DFT results

We ran PBE+SOC on ordered Sn₀.₁Ge₀.₉ in No. 44 (remark: doubtful: it includes the strain energy of another functional's geometry) and found that its formation energy from the elements is 0.03 eV atom⁻¹.
When a sheet of germanium monosulfide is calculated with hybrid DFT (HSE06) (remark: doubtful), the ionisation energy is 7.09 eV.
We ran SevenNet-0 (machine-learned potential) on CuNi₄Co₃ in No. 10 and found that its arithmetic mean of the Voigt and Reuss shear moduli is 64.19 GPa, its Hill Young's modulus EH is 172.9 GPa, its VRH Poisson's ratio is 0.347, its polycrystalline longitudinal elastic wave velocity vl is 5.527 km/s, its polycrystalline transverse sound velocity is 2.678 km/s and its Debye temperature ΘD from the average sound velocity is 402.6 K.
We ran DFT-LDA on ordered Ta₀.₁₂₅Nb₀.₈₇₅N in No. 42 and found that its formation energy from the elements is -1.79 eV atom⁻¹.
We ran DFT (r2SCAN) on ordered W₀.₇₅Mo₀.₂₅O₃ in No. 38 and found that its atomic volume is 14.0 Å^3/atom.
When a sheet of hafnium diselenide (+1.6% in-plane biaxial strain) is calculated with DFT (r2SCAN), the strain-induced change in total energy is 4.741 meV atom⁻¹ and the mean in-plane 2D stress (positive = tensile) is 1.342 N/m.
When tetragonal PTO (+1.6% biaxial strain parallel to (110), zero out-of-plane strain) is calculated with DFT (PBEsol), the mean nearest-neighbour distance is 1.992 angstrom, the minimum first-shell distance around O is 1.751 angstrom and the longest O bond length in the first coordination shell is 1.987 angstrom.
We ran DFT (PBE) on SbGaN₂ in No. 156 (remark: doubtful: the cell is unstable against strain in DFT) and found that its c11 is 222.3 GPa, its c12 is 73.88 GPa, its c13 is 7.68 GPa, its c33 is 17.31 GPa and its c44 is -7.82 GPa.
We ran DFT (PBEsol) on HfTi2TaSi8 in Pm (at 4 GPa) and found that its calculated band gap is 0.00 eV.
When SnHf₂Sr₃O₉ in No. 164 is calculated with WC, the conduction-band effective mass is 0.38 m_e.
We ran DFT-LDA on Ni₃Co₃FeHf in No. 99 (remark: doubtful: it includes the strain energy of another functional's geometry) and found that its formation energy from the elements is -0.14 eV atom⁻¹.
We ran MACE-MPA-0 (machine-learned potential) on HgS₂ in No. 205 (remark: without LO-TO splitting) and found that its highest Γ-point phonon frequency is 467 cm-1.
When CuAu-ordered Ga₀.₅Al₀.₅N (-1% [001] uniaxial strain) is calculated with DFT (PBEsol), the unit-cell edge length a is 3.153 angstrom, the lattice parameter c is 4.380 angstrom, the mass per unit volume is 4.755 g/cm³, the mean nearest-neighbour distance is 1.907 angstrom, the minimum first-shell distance around N is 1.893 angstrom and the longest N bond length in the first coordination shell is 1.947 angstrom.
We ran DFT (r2SCAN) on disilicon dinitride oxide in No. 36 (biaxially strained by -2% in the (010) plane) and found that its strain-induced change in total energy is 10.43 meV atom⁻¹ and its average in-plane normal stress (+ tensile, − compressive) is -7.037 GPa.
We ran DFT-LDA on V₃TiO₈ in No. 10 (at 15 GPa) and found that its magnetic moment is 0.22 Bohr magnetons per atom.
We ran DFT (PBE) on MgZnO2 in P3m1 and found that its calculated direct band gap is 1.549 eV. Experiment gives MgZnO2 (alloy, P63mc) a band gap of 4.5 eV (film).
When B2 ruthenium aluminide (-1.5% [001] uniaxial strain) is calculated with DFT-LDA, the lowest q = 0 optical phonon frequency ν_opt (minus sign if imaginary) is 324.1 cm-1.
When Ca₅Ge₃H in No. 140 is calculated with DFT (PBE), the unit-cell edge length a is 7.760 angstrom, the lattice parameter c is 14.52 angstrom, the mass per unit volume is 3.185 g/cm³ and the mean nearest-neighbour distance is 2.577 angstrom. Experimentally, it has a = 7.722, c = 14.66 Å.
We ran PBE+D2 on FeCoNi in P3m1 (+2% uniaxial strain along [0001]) and found that its average DOS within approximately ±0.2 eV of the Fermi level is 1.158 states/eV per atom, its ⟨vF⟩ is 2.630 10⁵ m/s, its spin polarization near EF is -66.29 % and its largest local spin magnetic moment μ_spin is 2.440 Bohr magnetons.
We ran DFT (PBEsol) on rock salt niobium mononitride (constrained to the ZrN lattice) and found that its K0 is 191 GPa. In experiments on unstrained NbN (Fm-3m), the bulk modulus is 292 GPa (single crystal, from measured single-crystal elastic constants).
When ordered Ti₀.₅Hf₀.₅O₂ in No. 65 (biaxially strained by +1.6% in the (001) plane) is calculated with DFT (PBE), the calculated band gap is 2.14 eV. Experimentally, Ti0.5Hf0.5O2 (orthorhombic, Pbcn) has an optical gap of 3.42 eV (film, as deposited, indirect allowed transition, XPS Hf:Ti 0.48:0.52, optical absorption).
When ScInN2 in R-3m is calculated with optB88-vdW, the atomic volume is 12.2 Å^3/atom.
When anti-K2NiF4-type Ca₄Sb₂O (+1.6% biaxial strain parallel to (001), zero out-of-plane strain) is calculated with DFT (PBEsol), the lowest q = 0 optical phonon frequency ν_opt (minus sign if imaginary) is 76.39 cm-1.
We ran DFT (PBEsol) on Zn₂Ge in No. 225 and found that its c44 is 20.03 GPa, its VRH Poisson's ratio is 0.402, its polycrystalline longitudinal elastic wave velocity vl is 3.780 km/s, its polycrystalline transverse sound velocity is 1.528 km/s and its Debye temperature ΘD from the average sound velocity is 198.5 K.
When a sheet of BiAs3Se2Te4 (on the lattice of BiSb3Se2Te4) is calculated with PET-MAD-S 1.6 (machine-learned potential), the lowest q = 0 optical phonon frequency ν_opt (minus sign if imaginary) is -70.89 cm-1.
We ran DFT (r2SCAN) on HfTi2Ta3N6 in Pmm2 (-0.75% uniaxial strain along [001]) and found that its average DOS within approximately ±0.4 eV of the Fermi level is 0.384 states/eV per atom, its strain-induced change in total energy is 0.574 meV atom⁻¹ and its σ (uniaxial, tension positive) is -2.618 GPa.
When Na2PdI6 in I4/mmm is calculated with BLYP (remark: doubtful: it includes the strain energy of another functional's geometry), the formation energy from the elements is -0.55 eV atom⁻¹.
We ran GFN1-xTB (tight binding) on beta-silicon nitride and found that its energy relative to the P31c phase is -37.51 meV atom⁻¹.
When TaHfGe₂ in No. 123 is calculated with DFT (r2SCAN), the atomic volume is 18.7 Å^3/atom.
When Co₄NbTi in No. 51 (biaxially strained by +2.4% in the (010) plane) is calculated with DFT (PBEsol), the average DOS within approximately ±0.4 eV of the Fermi level is 1.476 states/eV per atom, the spin polarization near EF is -15.41 %, the largest local spin magnetic moment μ_spin is 0.707 Bohr magnetons, the strain-induced change in total energy is 16.91 meV atom⁻¹ and the average in-plane normal stress (+ tensile, − compressive) is 8.758 GPa.
We ran DFT-LDA on PbZnBiCl in P-6m2 and found that its average DOS within approximately ±0.2 eV of the Fermi level is 0.273 states/eV per atom.
When zinc aluminate in No. 227 (constrained to the CdAl₂O₄ lattice) is calculated with DFT (PBEsol), the lowest q = 0 optical phonon frequency ν_opt (minus sign if imaginary) is 168.2 cm-1.